Calculated properties

Zn2Ga3AlO8 (space group R-3m, rhombohedral) by DFT-PBEsol → hole effective mass (harmonic mean over directions) 1.891 m₀
EuAu4Sn2 (space group I4/mcm, tetragonal) by PBE+U → ΔHf -0.4 eV atom⁻¹
HfTiTaN3 (space group P-3m1), +1.5% biaxial strain in the (0001) plane by DFT-PBE → computed band gap 0.0 eV
Sc5Al2P7 (space group C2/m), +1% biaxial strain in the (010) plane by DFT (r2SCAN) → DOS within ~0.4 eV of EF 0.110 states/eV per atom, energy relative to the unstrained structure 2.503 meV atom⁻¹, average in-plane normal stress (+ tensile, − compressive) 2.260 GPa
SbBP2 (space group P3m1, trigonal) by MS2 → DOS within ~0.2 eV of EF 0.240 states/eV per atom, ⟨vF⟩ 12.31 10⁵ m/s
arsenic pentafluoride (AsF5) (space group I4/m, tetragonal) by r2SCAN+D4 → computed band gap 5.1 eV
rock-salt LiCl (space group Fm-3m), -1.6% uniaxial strain along [001] by DFT-PBE → volume per atom 17 Å³/atom [expt.: unstrained LiCl (Fm-3m): volume = 17.00 Å³/atom (diffraction)]
In2NAs (space group R3m) by PW91 (remark: doubtful) → ⟨vF⟩ 3.608 10⁵ m/s
Si2CGe (space group P3m1, trigonal), -1.5% biaxial strain parallel to (0001) by DFT-PBE → strain perpendicular to the (0001) plane 0.557 %
Pb2BiNbO6 (space group P4/mmm, tetragonal) by LAK (remark: doubtful: it includes the strain energy of another functional's geometry) → ΔHf -1.7 eV atom⁻¹
WMoS2Se2 (space group P3m1), +1% uniaxial strain along [11-20] by PBE+D3(BJ) → volume per atom 19 Å³/atom
Ba2MgBr6 (space group P-3m1, trigonal) by GLLB-SC → me* 0.46 m₀
PbMg2SeTe2 (space group Imm2, orthorhombic), uniaxial strain ∥ [010]: +1% by SCAN → me* 0.56 m₀
B20 cobalt monosilicide by AM05 (remark: doubtful: it includes the strain energy of another functional's geometry) → ΔHf -0.8 eV atom⁻¹ [expt.: formation enthalpy = -100 kJ/mol, or -0.52 eV/atom (298 K)]
Cd2SeTe (space group R-3m, rhombohedral) by DFT-PBE → DOS within ~0.2 eV of EF 0.311 states/eV per atom, ⟨vF⟩ 4.469 10⁵ m/s
HfTi3Si8 (space group Amm2) by DFT-PBEsol → DOS within ~0.4 eV of EF 0.284 states/eV per atom
WRuIrCo (space group Pmmm) by DFT-PBEsol → minimum optical phonon frequency ω_min at the Γ point (imaginary modes negative) 99.00 cm^-1
Pd (space group Fm-3m) by DFT (LDA) → DOS within ~0.2 eV of EF 2.077 states/eV per atom, ⟨vF⟩ 3.075 10⁵ m/s, isotropic shear modulus μ (Hill approximation) 55.20 GPa, E_VRH 153.2 GPa, single-crystal elastic constant C11 270.7 GPa, single-crystal elastic constant C12 206.6 GPa [expt.: shear modulus = 48.3 GPa, Young's modulus = 123 GPa (polycrystal, 293 K), C11 = 227.1 GPa (single crystal, 300 K), C12 = 176.04 GPa (fcc, single crystal, 300 K, adiabatic)]
Ru3CoNi4 (space group P2/m) by DFT-PBEsol → computed band gap 0.0 eV
BN (space group Fmm2) by DFT-PBE (remark: doubtful: it includes the strain energy of another functional's geometry) → relative total energy (P63/mmc phase taken as zero) -0.36 meV atom⁻¹
Cd4SSeTe2 (space group Pm, monoclinic) by Stillinger-Weber (force field) → isotropic shear modulus μ (Hill approximation) 25.26 GPa, E_VRH 64.50 GPa
LiAlSn2P4 (space group I-4, tetragonal) by DFT (r2SCAN) (remark: doubtful: it includes the strain energy of another functional's geometry) → ΔHf -0.4 eV atom⁻¹
Y2ScInN4 (space group I4/mmm, tetragonal), +2% (110) biaxial strain, out-of-plane dimension fixed by PBE0 → computed direct band gap 1.658 eV
Heusler Ni2MnGe (space group Fm-3m) by PW91 → DOS within ~0.2 eV of EF 0.680 states/eV per atom, ⟨vF⟩ 4.053 10⁵ m/s, spin polarization near the Fermi level -24.10 %, maximum spin magnetic moment on a single atom 3.324 Bohr magnetons